Calculated properties

At the PW91 level, a Si-for-P substitution (Si<sub>P</sub>) in BaZrP<sub>2</sub>O<sub>8</sub> [#164] (substituted fraction x = 1/6) shows a total spin moment per cell of 1 μB and a largest single-site spin moment (m<sub>max</sub>) of 0.340 μB.

At the PBEsol level, the (110) surface of YAuPb [F-43m] (14.3 Å film) shows a vacuum work function of 3.87 eV.

At the PW91 level, a Tl-for-Ge substitution (Tl<sub>Ge</sub>) in a sheet of GeSe (25% Tl-doped) (remark: doubtful) shows a vacuum work function of 4.36 eV.

According to PBEsol, a vanadium-for-Zr substitution in Zr<sub>3</sub>O [#182] (substituted fraction x = 1/18) has a length of lattice vector a of 5.551 angstrom, a length of lattice vector c of 5.128 angstrom, an average of the 2 shortest interatomic distances from the doping site of 2.095 angstrom and a relative change in mean atomic volume of -1.987 %.

At the PBEsol level, NiSi3P4 [I-42m] shows a length of lattice vector a of 5.162 angstrom and a length of lattice vector c of 10.35 angstrom. Experiment gives it a = 5.16, c = 10.35 Å (diffraction).

At the LDA level, a sheet of MoSeTe [Pmma] (1 layer) shows a m<sub>h</sub>* (harmonic average over directions) of 0.680 mₑ.

At the PBE level, neutral Ru on the Ni site (Ru<sub>Ni</sub>) in RuNiGe<sub>4</sub> [#166] (vs. pure elements, 24 atoms/cell) shows an energy of formation of 0.46 eV.

At the r2SCAN level, the (110) surface of Ta [Im-3m] (4.7 Å film) (remark: doubtful: it includes the strain energy of another functional's geometry) shows a surface energy of 2.58 J m⁻². Experiment gives Ta (bcc, Im-3m) a mean surface energy of 2.9 J/m² (best value, extrapolated to 0 K).

According to optB88-vdW, a neutral native S interstitial (S<sub>i</sub>) in beta-NaS [#194] (Na-rich chemical potentials, 32 atoms per supercell, biaxial ε<sub>∥</sub> = +1% in (0001)) (remark: doubtful: it includes the strain energy of another functional's geometry) has an energy of formation of 2.81 eV.

At the PBE level, a (11-20) slab of Al<sub>2</sub>AsSb [#160] (t<sub>film</sub> = 6.3 Å) shows a mean nearest-neighbor separation of 2.525 angstrom, a vertical distance between the film's topmost and bottommost nuclei of 4.943 angstrom and a minimum atomic pair distance r<sub>min</sub> of 2.451 angstrom.

According to r2SCAN, a freestanding sheet of GeBiSbTe4 [Pm] (2L) (remark: doubtful) has an ionization potential of 5.32 eV.

According to r2SCAN, SnSiGeO<sub>6</sub> [#1] (remark: doubtful) has a m<sub>h</sub>* (harmonic average over directions) of 3.852 mₑ.

At the PET-OMat-S (machine-learned potential) level, Fe<sub>2</sub>ZrSi<sub>2</sub> [#139] shows a volume of 13.8 Å³ per atom.

At the PBE level, a P-for-O substitution (P<sub>O</sub>) (next to 1 Hf and 1 Ta) in Ba<sub>2</sub>HfTaO<sub>6</sub> [#123] (substituted fraction x = 1/18) shows a DOS near E<sub>F</sub> (about ±0.4 eV) of 0.165 states/eV per atom.

According to PBE, Nb<sub>2</sub>WMo<sub>2</sub> [#42] has a length of lattice vector a of 3.209 angstrom, a b-axis length of 4.556 angstrom, a length of lattice vector c of 22.85 angstrom, a ρ<sub>calc</sub> of 11.17 g/cm^3, a mean nearest-neighbor separation of 2.743 angstrom and a minimum atomic pair distance r<sub>min</sub> of 2.711 angstrom.

According to PBE0@PBE, a (11-20) slab of TlBiSeTe [#160] (t<sub>film</sub> = 4.4 Å) has a calculated minimum direct energy gap of 2.529 eV.